{"compound": "Ba2SrMgSi2O8", "space_group": "P-3m1", "method": "a fit to the RPA's screening (on r2SCAN's bands)", "screening parameter μ [Å⁻¹]": 1.41}
{"compound": "ZnIn2SiN4", "space_group": "#33", "method": "r2SCAN", "net magnetic moment μ [μ_B/atom]": 0.0}
{"compound": "Ga4SnSb2Te", "space_group": "#121", "method": "r2SCAN+rVV10", "average volume per atom [Å^3/atom]": 29}
{"compound": "Tc3Ge", "space_group": "P42/mnm", "method": "PBEsol", "K0 [GPa]": 287}
{"compound": "UMgPt6", "space_group": "#123", "method": "r2SCAN", "ρ [g/cm3]": 18.08, "E_compound − E_competing phases [meV/atom]": -32, "E_coh [eV atom⁻¹]": 5.94, "DOS at the Fermi level [per eV per atom]": 0.54}
{"compound": "murdochite (PbCu6O8)", "method": "r2SCAN+U", "enthalpy of formation [eV atom⁻¹]": -0.8}
{"compound": "Sr2IrTaO6", "space_group": "P63/mmc", "method": "HSE06", "calculated smallest valence-to-conduction band separation at the same k-point [eV]": 3.20, "calculated band gap including spin-orbit coupling [eV]": 2.61}
{"compound": "ZnAl2SiP4", "space_group": "#121", "method": "HSE06", "calculated electronic band gap [eV]": 2.1}
{"compound": "Ir6BeZnGa4", "space_group": "#99", "system": "(001) surface", "method": "r2SCAN", "surface formation energy [J m⁻²]": 1.9}
{"compound": "Zr12N16H", "space_group": "#1", "system": "without spin polarization", "method": "r2SCAN", "ρ [g/cm3]": 6.87, "E_coh [eV atom⁻¹]": 6.71, "DOS at the Fermi level [per eV per atom]": 0.134}
{"compound": "L21 Fe2NbAl", "method": "r2SCAN", "average volume per atom [Å^3/atom]": 13}
{"compound": "ZnMn3Sc8O16", "space_group": "#115", "method": "HSE06", "ρ [g/cm3]": 4.11}
{"compound": "Sm2Ta2O7Cl2", "space_group": "C2/m", "method": "r2SCAN", "remark": "4f moments left out", "net magnetic moment μ [μ_B/atom]": 0.0}
{"compound": "FeNiB2", "space_group": "Amm2", "system": "(001) surface", "method": "r2SCAN", "surface formation energy [J m⁻²]": 2.2}
{"compound": "Nb2N3", "space_group": "#71", "method": "r2SCAN", "ρ [g/cm3]": 6.28, "E_compound − E_competing phases [meV/atom]": 28, "E_coh [eV atom⁻¹]": 6.56, "DOS at the Fermi level [per eV per atom]": 0.26}
{"compound": "Bi2Ge3Te6", "space_group": "R-3m", "method": "r2SCAN+rVV10", "calculated electronic band gap [eV]": 0.7, "experiment": "band gap = 0.24 eV (0 K, intrinsic conductivity against temperature)"}
{"compound": "KGaS2", "space_group": "#122", "system": "(101) surface", "method": "r2SCAN", "surface formation energy [J m⁻²]": 0.5}
{"compound": "Ca3BiI3", "space_group": "#221", "system": "neutral I-site vacancy, I-rich growth conditions", "method": "r2SCAN+rVV10", "E_f [eV]": 3.8}
{"compound": "La2Cu2O5", "space_group": "Pbam", "method": "r2SCAN+U", "shear modulus [GPa]": 59, "Young's modulus E [GPa]": 154}
{"compound": "BiNb2SbO8", "space_group": "#4", "method": "r2SCAN", "K0 [GPa]": 74}
{"compound": "Ra2CeOsO6", "space_group": "#194", "method": "HSE06", "calculated smallest valence-to-conduction band separation at the same k-point [eV]": 1.37}
{"compound": "BeGaPTe", "space_group": "#160", "method": "the study of doping limits (r2SCAN+rVV10, against HSE06's band edges)", "p-type doping limit above the VBM [eV]": 0.17, "E_CBM − E_pin for n-type doping [eV]": 0.62, "doping limit (lesser of n-type and p-type) [eV]": 0.17}
{"compound": "CdBeSe2", "space_group": "I-42d", "method": "r2SCAN+rVV10", "enthalpy of formation [eV atom⁻¹]": -0.8}
{"compound": "CsSr5N10", "space_group": "#67", "method": "r2SCAN+rVV10", "elongation of the Wulff polyhedron": 1.27, "degree of flatness of the equilibrium particle shape": 3.59, "fractional area of the dominant set of symmetry-equivalent faces on the Wulff polyhedron [%]": 65, "mean surface energy of the equilibrium morphology [J m⁻²]": 0.26, "nanoparticle formation energy (size 5 nm) [eV atom⁻¹]": -0.603, "sphericity (Wulff construction)": 0.65}